{"formula": "MoSi2-type AlAu₂", "xc": "PET-OMAD-S (machine-learned potential)", "volume [Å³ per atom]": 16.1}
{"formula": "Ga₅AlP₆ (gallium aluminum phosphide)", "sg": "Cm", "xc": "PBEsol", "volume [Å³ per atom]": 20.2}
{"formula": "NiCoIrSi₆ (nickel cobalt iridium silicide)", "sg": "Imm2", "xc": "PBE", "volume [Å³ per atom]": 14.0}
{"formula": "CdHgSSe", "sg": "R3m", "xc": "PBE+D3", "volume [Å³ per atom]": 27.4}
{"formula": "Hf3GeSi4O16", "sg": "P1", "xc": "r2SCAN", "volume [Å³ per atom]": 17.1}
{"formula": "sodium niobate", "sg": "R3c", "xc": "PBEsol", "volume [Å³ per atom]": 11.9, "expt.": "volume 11.93 Å³/atom (84 K, diffraction)"}
{"formula": "RuCoSi₂ (ruthenium cobalt silicide)", "sg": "P2₁", "xc": "SevenNet-0 (machine-learned potential)", "volume [Å³ per atom]": 12.1}
{"formula": "SnSi2Ge3N8", "sg": "Pm", "xc": "PBEsol", "volume [Å³ per atom]": 12.2}
{"formula": "TaWN₂ (tantalum tungsten nitride)", "sg": "Pmc2₁", "xc": "PET-MAD-S 1.6 (machine-learned potential)", "volume [Å³ per atom]": 10.4}
{"formula": "Cs₂Ni₃Se₄ (cesium nickel selenide)", "sg": "Fmmm", "xc": "PBE", "volume [Å³ per atom]": 28.5}
{"formula": "CaAg intermetallic", "sg": "P4/mmm", "xc": "PET-OMat-S (machine-learned potential)", "volume [Å³ per atom]": 25.8, "expt.": "CaAg (Cmcm): volume 27.05 Å³/atom (diffraction)"}
{"formula": "ZrHfTiGeO₈", "sg": "Pm", "xc": "r2SCAN", "volume [Å³ per atom]": 18.3}
{"formula": "SnGe2", "sg": "C2/m", "xc": "PET-OMat-S (machine-learned potential)", "volume [Å³ per atom]": 27.9}
{"formula": "ordered Ga₀.₅Al₀.₅As", "sg": "P3m1", "xc": "SevenNet-0 (machine-learned potential)", "volume [Å³ per atom]": 23.7}
{"formula": "PbSiGe₂", "sg": "R3m", "xc": "MACE-MPA-0 (machine-learned potential)", "volume [Å³ per atom]": 26.4}
{"formula": "YTaW₄ intermetallic", "sg": "F4̄3m", "xc": "PBEsol", "volume [Å³ per atom]": 18.2}
{"formula": "Sc2In2AlN5", "sg": "C2/m", "xc": "PET-OMat-S (machine-learned potential)", "volume [Å³ per atom]": 11.6}
{"formula": "NiAuAg₆In₄ intermetallic", "sg": "Cm", "xc": "PET-OMat-S (machine-learned potential)", "volume [Å³ per atom]": 18.8}
{"formula": "LiZn intermetallic", "sg": "Pm3̄m", "xc": "SevenNet-l3i5 (machine-learned potential)", "volume [Å³ per atom]": 14.8, "expt.": "LiZn (Fd-3m): volume 15.14 Å³/atom (diffraction)"}
{"formula": "MgCdTi2O6", "sg": "R3", "xc": "PBE+U", "volume [Å³ per atom]": 11.3}
{"formula": "Fe₄Mn₂CoPt intermetallic", "sg": "P4/mmm", "xc": "PET-OMat-S (machine-learned potential)", "volume [Å³ per atom]": 12.1}
{"formula": "In₂HfSiO₇", "sg": "Cm", "xc": "PBE", "volume [Å³ per atom]": 14.0}
{"formula": "PdTe2", "sg": "Pa-3", "xc": "PBEsol", "volume [Å³ per atom]": 23.7, "expt.": "PdTe2 (P-3m1): volume 23.90 Å³/atom (113 K, diffraction)"}
{"formula": "ordered W₀.₅Mo₀.₅S₂", "sg": "Pmma", "xc": "SevenNet-0+D3(BJ) (machine-learned potential)", "volume [Å³ per atom]": 17.2}
{"formula": "TaNb₂C₃ (tantalum niobium carbide)", "sg": "Immm", "xc": "PBE", "volume [Å³ per atom]": 11.3}
{"formula": "InGa₂AlO₆ (indium gallium aluminum oxide)", "sg": "Cm", "xc": "PBE", "volume [Å³ per atom]": 11.5}
{"formula": "GaAlNAs", "sg": "R3m", "xc": "PBE", "volume [Å³ per atom]": 16.6}
{"formula": "body-centered cubic molybdenum", "xc": "LDA", "volume [Å³ per atom]": 15.1, "expt.": "volume 15.59 Å³/atom (diffraction)"}
{"formula": "ordered CdS₀.₅Se₀.₅", "sg": "P4/mmm", "xc": "LDA", "volume [Å³ per atom]": 20.7}
{"formula": "alpha-tantalum hemicarbide", "sg": "P3̄m1", "xc": "PBEsol", "volume [Å³ per atom]": 13.6, "expt.": "volume 13.77 Å³/atom (293 K, diffraction)"}
{"formula": "Sr₂ZrTiO₆ (strontium zirconium titanium oxide)", "sg": "P4/mmm", "xc": "rigid-ion Morse (force field)", "volume [Å³ per atom]": 13.2}
{"formula": "tin monoxide", "sg": "Pnma", "xc": "rVV10", "volume [Å³ per atom]": 19.8, "expt.": "SnO (P4/nmm): volume 17.48 Å³/atom (diffraction)"}